Computed values

MgLaNi₂Ge₂ (space group No. 164) was studied in PET-OMat-S (machine-learned potential), where its E_f equals -0.61 eV atom⁻¹.
LaPd₂As₂ (space group No. 69) was studied in TM, where its density of states N(E) averaged over approximately E_F ± 0.4 eV equals 0.346 states/eV per atom.
In₃AlP₄ (space group No. 160) (shear strain of +0.75% between the [112̄0] and [0001] directions) was studied in DFT-PBEsol (remark: doubtful), where its ε(0) equals 13.0.
Ta₄CuNi₂ (space group No. 65) was studied in HSEsol, where its density of states N(E) averaged over approximately E_F ± 0.4 eV equals 0.667 states/eV per atom, its highest Γ-point phonon frequency of the simulation cell equals 323.5 cm-1 and its mixing enthalpy with respect to P6/mmm Ta₄Cu₃ and P6/mmm Ta₄Ni₃ equals 20.94 meV/atom.
Within DFT (r2SCAN), Mg₃HgS₄ (space group No. 215) is found to have an electron effective mass of 0.23 mₑ.
La2Ag2SiZn (space group P3m1) was studied in DFT (r2SCAN), where its theoretical bandgap equals 0.00 eV.
Within hybrid DFT (HSE06), BaSrFe4P2As2 (space group Amm2) is found to have a theoretical bandgap of 0.00 eV.
Within PBEsol+SOC, K₂VI₃F (space group No. 71) is found to have a net magnetic moment μ of 0.43 μB per atom.
Al₇P₂As₂Sb₃ (space group No. 119) was studied in LC-ωPBE+SOC, where its theoretical E_g^dir equals 5.528 eV.
Within DFT (r2SCAN), HfMo₂TiN₂ (space group No. 6) is found to have a room-temperature resistivity of 31.5 micro-ohm cm.
ZrTiGe₂O₈ (space group No. 71) was studied in DFT (r2SCAN), where its Voigt–Reuss–Hill shear modulus equals 120.5 GPa, its Hill Young's modulus E_H equals 308.0 GPa, its Voigt-Reuss-Hill Poisson ratio ν_VRH equals 0.278, its isotropic aggregate V_P equals 8.514 km/s and its transverse wave speed c_T in a polycrystalline solid equals 4.719 km/s.
ScAlN2 (space group R-3m) (+4.5% shear strain between [1-100] and [11-20]) was studied in hybrid DFT (HSE06), where its theoretical bandgap equals 1.79 eV.
Ba (space group Im-3m) (-3% biaxial strain in the (001) plane) was studied in DFT (r2SCAN), where its average volume per atom equals 63.3 Å³/atom. In the lab, unstrained Ba (Im-3m) shows a volume of 62.50 Å³/atom (5 K, diffraction).
Within DFT-PBEsol, Na₂Mg₂PSb (space group No. 99) is found to have an E_f of -0.54 eV atom⁻¹.
Within DFT-PBEsol, MgGa₂HfO₆ (space group No. 146) is found to have a direction-averaged optical dielectric constant of 4.314, a long-wavelength refractive index n_∞ averaged over polarisation directions of 2.077 and a birefringence Δn (n_e − n_o) of -0.050.
Within DFT (r2SCAN), SrNiTeO6 (space group P312) (+3.6% biaxial strain in the (0001) plane) is found to have an E(ε) − E(0) of 28.49 meV/atom and an average of the two in-plane principal stresses (tension taken as positive) of 9.293 GPa.
Within DFT-PBEsol, Fe₃Se₄ (triiron tetraselenide) (space group No. 227) (remark: not the ground state) is found to have an E_f of -0.18 eV atom⁻¹. Experimentally, Fe3Se4 (C2/m) has a formation enthalpy of -212.2 kJ/mol.
Hg₂SeTe (space group No. 59) (in the Sn₂SeTe lattice) was studied in DFT (LDA) (remark: doubtful), where its density of states N(E) averaged over approximately E_F ± 0.2 eV equals 0.630 states/eV per atom.
Within DFT (r2SCAN), Cs₃RbAu₂P₂ (space group No. 6) (remark: without LO-TO splitting) is found to have a highest phonon wavenumber at q = 0 (without LO–TO splitting) of 295 cm-1.
Within PET-OMat-S (machine-learned potential), rock-salt InAs (space group Fm-3m) (-1% biaxial strain in the (001) plane) (remark: without LO-TO splitting) is found to have a highest phonon wavenumber at q = 0 (without LO–TO splitting) of 109 cm-1. When unstrained InAs (zinc blende, F-43m) is measured, the highest zone-centre phonon is 218.7 cm⁻¹ (300 K, micro-Raman backscattering).
ScRu₂P₂ (space group No. 139) was studied in DFT-PBEsol, where its average volume per atom equals 14.5 Å³/atom.
Within DFT (r2SCAN), BaCaPt₂O₆ (space group No. 38) (remark: without LO-TO splitting) is found to have a highest phonon wavenumber at q = 0 (without LO–TO splitting) of 673 cm-1.
Within hybrid DFT (HSE06), BeZn₂STe₂ (space group No. 186) ((112̄0)-plane biaxial strain: +1.5%) is found to have a lattice parameter a of 4.089 angstrom, a lattice parameter c of 20.29 angstrom, a ρ of 4.886 g/cm^3, an average nearest-neighbor distance of 2.391 angstrom, a d_min(Te–first shell) of 2.493 angstrom and a longest Te–X distance (X = first-shell neighbor) of 2.679 angstrom.
Within PBEsol+D3(BJ), CuIn₄AlS₈ (space group No. 111) is found to have an electron effective mass of 0.18 mₑ.